Simulation summary

## AlAuZr (space group P-6m2)
HSE06 results
formation energy: -0.68 eV/atom

## GaAl3As3Sb (space group P3m1), +1.2% biaxial strain in the (0001) plane
LDA results
remark: doubtful: the gap is so narrow that the bands may be crossed or inverted
theoretical smallest direct gap: 0.029 eV

## LaAuO3 (space group R-3c)
PBEsol results
remark: without LO-TO splitting
highest zone-center phonon frequency: 532 cm-1

## CsSbO2 (space group C2/c)
LAK results
remark: doubtful: it includes the strain energy of another functional's geometry
formation energy: -1.75 eV/atom

## SnGe6Si (space group I-4), +2% biaxial strain parallel to (001)
r2SCAN results
remark: without LO-TO splitting
highest zone-center phonon frequency: 359 cm-1

## CdPb4S3Se2 (space group I4mm)
r2SCAN+SOC results
hole mass (harmonic mean over directions): 0.270 m_e

## ZnCoMn2 (space group P4mm), external pressure of 5 GPa
HSE12s results
theoretical band gap: 0.00 eV

## La4SnSe2S (space group I4/mmm)
rev-vdW-DF2 results
volume: 29.5 Å³/atom

## CuLaBaO4 (space group I4mm)
LAK results
density of states within about 0.2 eV of the Fermi level: 0.268 states/eV per atom

## 1T-SnSe2
PET-OMat-S+D3(BJ) (machine-learned potential) results
lowest optical phonon at the zone centre (negative if imaginary): 118.5 cm⁻¹
mean lattice thermal conductivity at 300 K: 5.867 W/(m K)
lattice thermal conductivity across the c axis at 300 K: 8.337 W/(m K)
lattice thermal conductivity along the c axis at 300 K: 0.927 W/(m K)
mean lattice thermal conductivity at 300 K with a single isotope of each element: 5.970 W/(m K)
expt.: thermal conductivity = 6.9 W/(m K) (single crystal, in the basal plane, 300 K, laser flash), thermal conductivity = 0.9 W/(m K) (single crystal, along c, 300 K, laser flash)

## Be2Cd3S4Se (space group R3m)
PBEsol results
remark: doubtful
mean electronic relative permittivity: 6.523
long-wavelength refractive index (mean over directions): 2.554

## CdThBr6 (space group C2/m)
TASK results
hole mass (harmonic mean over directions): 1.978 m_e

## CdHg2SeTe2 (space group Cm)
LDA results
volume: 31.8 Å³/atom

## Zn5Mg3Ge4 (space group P-43m)
LDA results
remark: doubtful: it includes the strain energy of another functional's geometry
energy of mixing from Mg2Ge and Zn2Ge in the Fm-3m structure: -10.70 meV/atom

## AuIr2ScB2 (space group Cmmm)
PBEsol results
elastic Debye temperature: 383.4 K

## Zn4Cu3Au (space group P4/mmm), +4.5% shear deformation between [100] and [001]
PBEsol results
density of states within about 0.2 eV of the Fermi level: 0.256 states/eV per atom
energy relative to the unstrained cell: 7.505 meV/atom
shear stress: 3.873 GPa

## CdMg4Se5 (space group R3m)
PBEsol results
formation energy: -1.08 eV/atom

## GaZnLa (space group Imm2)
N12 results
theoretical band gap: 0.00 eV

## KMgPCl6 (space group P312), +1.2% biaxial strain in the (10-10) plane
PBEsol results
remark: without LO-TO splitting
highest zone-center phonon frequency: 370 cm-1

## B4P2AsSb (space group P-4m2)
PBEsol results
transverse speed of sound in a polycrystal: 5.207 km/s
elastic Debye temperature: 716.1 K

## AgSr2LiO4 (space group P4/mmm), uniaxially strained by +3% along [001]
MACE-MPA-0+D3(BJ) (machine-learned potential) results
volume: 14.4 Å³/atom

## Ga6Se5S (space group Cm)
r2SCAN+rVV10 results
theoretical band gap: 1.38 eV

## Al2Au2Se3Te (space group C2), external pressure of 4 GPa
PBEsol results
remark: without LO-TO splitting
highest zone-center phonon frequency: 378 cm-1

## Al3IrCa3Si2 (space group P-62m)
OFR2 results
formation energy: -0.59 eV/atom